Calculated properties

At the r2SCAN level, RuSi (space group P4/nmm, #129) shows a mean atomic volume of 13.2 Å3/atom.
According to PBEsol, Au4SnSiBi4 (space group Pm, #6) has a density of 11.70 g/cm3, a mean nearest-neighbor separation of 2.701 angstrom, a unit cell dimension a of 5.637 angstrom, a unit-cell parameter b of 4.070 angstrom, a unit-cell edge length c of 10.95 angstrom and a β (conventional cell) of 90.57 °.
At the r2SCAN level, AgNiSb2 (space group P-3m1) shows a ρ(300 K) of 11.9 μΩ cm.
According to LDA, Mg3Cu2Pb (space group P4/mmm) has an electronic DOS in a window of about ±0.2 eV centered on the Fermi energy of 0.310 states/eV per atom.
At the BEEF-vdW level, BeC2 (space group P4_2/mnm, #136) shows a mean atomic volume of 10.1 Å3/atom.
At the vdW-DF2 level, Ti3Sn (space group Cmcm, #63) shows an electronic DOS in a window of about ±0.2 eV centered on the Fermi energy of 1.207 states/eV per atom.
According to Tersoff (force field), wurtzite GaN (space group P6_3mc, #186) (+3% equibiaxial strain in (11-20)) has a strain energy of 22.76 meV/atom and an average in-plane stress (tensile positive) of 10.39 GPa.
According to mBEEF, ZrS (space group P4/nmm, #129) has a calculated band gap of 0.00 eV. In experiments on ZrS (NaCl type, Fm-3m), the band gap is 0 eV (a metal, no gap).
At the MACE-MPA-0 (machine-learned potential) level, Sc4GeSe2S (space group P2/m, #10) shows a mean atomic volume of 19.9 Å3/atom.
According to r2SCAN, Ga3BAsSb2P (space group Pm, #6) has a softest optical mode frequency at q = 0 (negative if unstable) of 52.11 cm-1.
According to SevenNet-0 (machine-learned potential), Cu4SiGeTe6 (space group Cm, #8) has a G_Hill of 8.48 GPa, a Hill-averaged Young's modulus of 24.08 GPa, a maximum zone-centre phonon frequency ω_max of the modelled cell of 316.6 cm-1, a mixing enthalpy with respect to Imm2 Cu2GeTe3 and Imm2 Cu2SiTe3 of -0.348 meV/atom, a ν_VRH of 0.419 and a polycrystalline longitudinal sound velocity of 3.267 km s⁻¹.
At the r2SCAN level, In5GaAs3PSb2 (space group P1, #1) shows a density of 5.446 g/cm3, a mean nearest-neighbor separation of 2.585 angstrom, a unit cell dimension a of 6.150 angstrom, a unit-cell parameter b of 6.151 angstrom, a unit-cell edge length c of 9.709 angstrom and a mean nearest-neighbour (NN) distance of phosphorus for a coordination number of 4 of 2.556 angstrom.
According to PBEsol, GaAlSe3 (space group Cc, #9) has a m_e* of 0.17 m_e.
At the PET-OMat-S (machine-learned potential) level, ZrNb2Pt (space group P4_2/mmc, #131) shows a G_Hill of 68.13 GPa, a Hill-averaged Young's modulus of 180.2 GPa, a single-crystal elastic constant C11 of 306.0 GPa, a single-crystal elastic constant C12 of 120.8 GPa, a single-crystal elastic constant C13 of 90.60 GPa and a single-crystal elastic constant C33 of 310.4 GPa.
According to r2SCAN+SOC, Li2CaGeSe2S2 (space group Fmm2) has an enthalpy of formation of -1.31 eV per atom.
At the SevenNet-l3i5 (machine-learned potential) level, ZnBi2F8 (space group C2/m, #12) (remark: without LO-TO splitting) shows a highest phonon wavenumber at q = 0 (without LO–TO splitting) of 507 cm-1.
According to r2SCAN+SOC, LaYPdCu (space group Amm2, #38) has an electronic DOS in a window of about ±0.2 eV centered on the Fermi energy of 0.743 states/eV per atom and an average v_F of 3.932 10⁵ m/s.
At the r2SCANh level, Zn3HgSe4 (space group Amm2, #38) (remark: doubtful: it includes the strain energy of another functional's geometry) shows a mixing enthalpy with respect to P42/mnm HgSe and P42/mnm ZnSe of 20.36 meV/atom.
According to r2SCAN, Cu3Au-type TiPt3 has an enthalpy of formation of -0.92 eV per atom.
According to LDA, Si5CGe4 (space group R3m, #160) has a calculated band gap of 0.00 eV.
At the PBEsol level, GaAl5N3P3 (space group P3m1, #156) (remark: without LO-TO splitting) shows a highest phonon wavenumber at q = 0 (without LO–TO splitting) of 716 cm-1.
According to r2SCAN+rVV10, FeNi3S4 (space group P-43m, #215) (remark: doubtful) has a magnetic moment of 0.03 μB/atom.
At the PET-OMAD-S (machine-learned potential) level, TiNbAl2 (space group Pmn2_1, #31) shows a mean atomic volume of 16.1 Å3/atom.
At the LDA level, Sb (space group I4/mmm, #139) shows a mean atomic volume of 27.0 Å3/atom. Experiment gives Sb (R-3m) a volume of 29.99 Å³/atom (78 K, diffraction).